DFT results

At the HISS level, a (11-20)-oriented surface of trigonal TlSbTeO6 (P312, no. 149) (5.3 Å film) (remark: doubtful: it includes the strain energy of another functional's geometry) shows a surface energy of 0.72 J/m2. According to r2SCAN, the (100) surface of SrNiSi3 (I4mm) (12.4 Å film) has a work function of 3.69 eV. According to PBEsol, tetragonal WCo2Pt (I-4m2, no. 119) has a density of states within about 0.4 eV of the Fermi level of 0.980 states/eV per atom, a spin polarisation near the Fermi level of -32.58 % and a largest spin moment on one atom of 0.955 μB. According to PBEsol, tellurium substituting for bismuth in cubic CuZnBi (F-43m, no. 216) (6.25% Te) (remark: doubtful) has a density of states within about 0.4 eV of the Fermi level of 0.328 states/eV per atom. At the r2SCAN level, Sc2Mn3Fe (P63/mmc) shows a lattice constant a of 4.848 Å and a lattice constant c of 8.297 Å. According to HSEsol, the (111) surface of Zr2Ir6B (Fm-3m) (13.9 Å film) has a density of states within about 0.2 eV of the Fermi level of 0.338 states/eV per atom. According to PBEsol, neutral gold on the lanthanum site in tetragonal La2Pd3AuGa4 (P-4m2, no. 115) (30-atom cell) has a density of states within about 0.4 eV of the Fermi level of 0.571 states/eV per atom. According to LDA, a (001) film of CaIn2Ir4Ge4 (about 13 Å thick (on the ordered crystal's own axes), with Si for the outermost Ge) has a density of states within about 0.2 eV of the Fermi level of 0.470 states/eV per atom. At the PBEsol level, a (110)-oriented surface of orthorhombic ZrTa3Ga2 (Fmm2, no. 42) (4.5 Å film) shows a work function of 4.08 eV. According to HSE06, a (0001) film of MgAg3 (about 7 Å thick, with Zn for the outermost Ag) has a theoretical band gap of 0.00 eV. According to HSE06@PBE, a (11-20)-oriented surface of rhombohedral MgZnSSe (R3m, no. 160) (8.0 Å film) has a theoretical band gap of 3.54 eV. At the PBEsol level, tetragonal dizirconium silicide (I4/mmm, no. 139) shows a volume of 18.9 Å³/atom. Experimentally, Zr2Si (I4/mcm) has a volume of 19.39 Å³/atom (diffraction). At the PBEsol level, trigonal MnNi3Ga2 (P-3m1, no. 164) (remark: without LO-TO splitting) shows a top optical phonon of 261 cm-1. According to PBEsol, platinum substituting for gallium in tetragonal digallium pentatelluride (I4/m, no. 87) (1 in 8) has a lattice constant a of 7.776 Å, a lattice constant c of 6.953 Å, a mean distance from the doped site to its 4 nearest neighbours of 2.592 Å and a change in volume per atom of -0.481 %. At the HSE06 level, magnesium substituting for silicon in fluorite-type cobalt disilicide (1 in 16) shows a density of states within about 0.4 eV of the Fermi level of 0.299 states/eV per atom. According to PBEsol, ruthenium substituting for titanium in L12 titanium trialuminide (25% Ru) has a density of states within about 0.4 eV of the Fermi level of 0.519 states/eV per atom. According to HSEsol, a (001)-oriented surface of monoclinic Y3Ge2Si2 (C2/m, no. 12) (13.4 Å film) has a theoretical band gap of 0.00 eV. At the r2SCAN+D3(BJ)-ATM+SOC level, a (010)-oriented surface of orthorhombic ZrPd2Si2 (Cmc2_1, no. 36) (16.8 Å film) shows a work function of 4.36 eV. At the PBEsol level, Ta substituting for W (next to 2 Mo, 1 Nb and 5 W) in NbW4Mo (C2/m) (1 in 24) shows a substitution energy of -0.24 eV. At the r2SCAN level, tetragonal TiNbCN (I4_1md, no. 109) shows a lattice constant a of 4.361 Å and a lattice constant c of 8.785 Å. According to r2SCAN, Sn substituting for Sb in BiSbAs2 (R3m) (1 in 7) has a density of states within about 0.4 eV of the Fermi level of 0.162 states/eV per atom. According to PBEsol, tetragonal Cs2TeCl4I2 (I4/mmm, no. 139) has a mean electron mass of 0.36 m_e. At the optB88-vdW level, tellurium substituting for selenium (site 3 of 4) in trigonal Mo3ReS4Se4 (P3m1, no. 156) (1 in 12) shows a density of states within about 0.4 eV of the Fermi level of 0.365 states/eV per atom. According to PBEsol, sodium substituting for potassium in trigonal CsK2ScP2O8 (P-3m1, no. 164) (1 in 4) has a substitution energy of 0.46 eV. At the optPBE-vdW level, a neutral gold monovacancy in tetragonal NiAuIn4 (P4/mmm, no. 123) (24-atom cell) shows a density of states within about 0.4 eV of the Fermi level of 0.476 states/eV per atom. At the HSE06 level, a (110)-oriented surface of tetragonal ScHfCu (I4mm, no. 107) (6.7 Å film) shows a density of states within about 0.2 eV of the Fermi level of 0.732 states/eV per atom. According to r2SCAN+SOC, palladium substituting for silver in tetragonal Ti2Ag (I4/mmm, no. 139) (1 in 9) has a density of states within about 0.4 eV of the Fermi level of 0.681 states/eV per atom. According to HISS, a (001)-oriented surface of monoclinic RbBS3 (P2_1/c, no. 14) (8.4 Å film) has a theoretical band gap of 4.00 eV. According to r2SCAN, a thin (110)-oriented layer of Ba3Ag5 (about 9 Å thick, with Ca for the outermost Ba) has a density of states within about 0.2 eV of the Fermi level of 0.462 states/eV per atom. At the PBEsol level, tetragonal HfRhPtIn (I-4m2, no. 119) shows an elastic constant C13 of 169.6 GPa, an elastic constant C33 of 286.7 GPa, an elastic constant C44 of 83.38 GPa, a Poisson's ratio (Hill average) of 0.346, a longitudinal speed of sound in a polycrystal of 4.379 km/s and a transverse speed of sound in a polycrystal of 2.125 km/s. At the HSE06 level, a neutral zirconium monovacancy in rhombohedral Al4Hf2ZrC6 (R-3m, no. 166) (52-atom cell, from the pure elements) (remark: doubtful: it includes the strain energy of another functional's geometry) shows a defect formation energy of 10.94 eV. At the MS-B86bl level, a (110)-oriented surface of tetragonal WFe2Al (P4/mmm, no. 123) (16.1 Å film) (remark: doubtful: it includes the strain energy of another functional's geometry) shows a surface energy of 2.54 J/m2.